{"compound": "ordered Sr0.5Ca0.5O", "space_group": "I41/amd", "method": "optB88-vdW", "average volume per atom [Å^3/atom]": 16}
{"compound": "PtB2 (platinum diboride)", "space_group": "Pmmn", "method": "DFT-LDA", "ΔE_f [eV/atom]": 0.1}
{"compound": "r-boron nitride", "space_group": "R3m", "system": "+2% biaxial strain in the (0001) plane", "method": "GFN1-xTB (tight binding)", "average volume per atom [Å^3/atom]": 10, "experimental value": "unstrained BN (F-43m): volume 5.91 Å³/atom (diffraction)"}
{"compound": "Lu2RuNi3", "space_group": "R-3m", "method": "GGA-PBEsol", "average volume per atom [Å^3/atom]": 15}
{"compound": "NaCaAsO4", "space_group": "I-4", "method": "SevenNet-l3i5 (machine-learned potential)", "bulk modulus B_0 [GPa]": 35}
{"compound": "Li5HF4", "space_group": "R-3m", "system": "+3% biaxial strain in the (0001) plane", "method": "HSE", "calculated E_gap [eV]": 6.4}
{"compound": "SrBi2O6", "space_group": "P-31m", "method": "GGA-PBEsol", "average volume per atom [Å^3/atom]": 16, "experimental value": "volume 15.77 Å³/atom (diffraction)"}
{"compound": "SnSeS4", "space_group": "P2/m", "system": "at 8 GPa", "method": "PBE0", "calculated E_gap [eV]": 2.0}
{"compound": "WTiSe3Te", "space_group": "P3m1", "system": "-1.5% biaxial strain in the (0001) plane", "method": "HSE06+D3(BJ)", "density of electronic states g(E) within roughly 0.4 eV on either side of the Fermi level [states/eV per atom]": 0.286, "E(ε) − E(0) [meV atom⁻¹]": 5.972, "average in-plane stress (tensile positive) [GPa]": -2.854}
{"compound": "BaV2PdO8", "space_group": "P-3", "system": "-2% biaxial strain in the (11-20) plane", "method": "SevenNet-l3i5 (machine-learned potential)", "average volume per atom [Å^3/atom]": 15}
{"compound": "CaMn2P2", "space_group": "P-3m1", "method": "r²SCAN", "remark": "without LO-TO splitting", "highest optical phonon frequency at Γ [cm⁻¹]": 357}
{"compound": "CrPdFe3Ni", "space_group": "R3m", "method": "r²SCAN", "calculated E_gap [eV]": 0.0}
{"compound": "ScCo3B", "space_group": "Pm-3m", "method": "MACE-MPA-0 (machine-learned potential)", "lowest optical phonon frequency at Γ (imaginary shown as negative) [cm⁻¹]": 123.6}
{"compound": "CrGa2Se4", "space_group": "P-3m1", "system": "on the lattice of CrGa2S4", "method": "HSE", "largest single-site spin moment (m_max) [Bohr magnetons]": 3.617}
{"compound": "HfSi3C4", "space_group": "P-4m2", "method": "M08-SO", "calculated E_gap [eV]": 4.0}
{"compound": "NiZn2Si", "space_group": "I-4m2", "method": "vdW-DF-cx", "density of electronic states g(E) within roughly 0.2 eV on either side of the Fermi level [states/eV per atom]": 0.482, "Fermi velocity averaged over the Fermi surface [10⁵ m/s]": 5.866}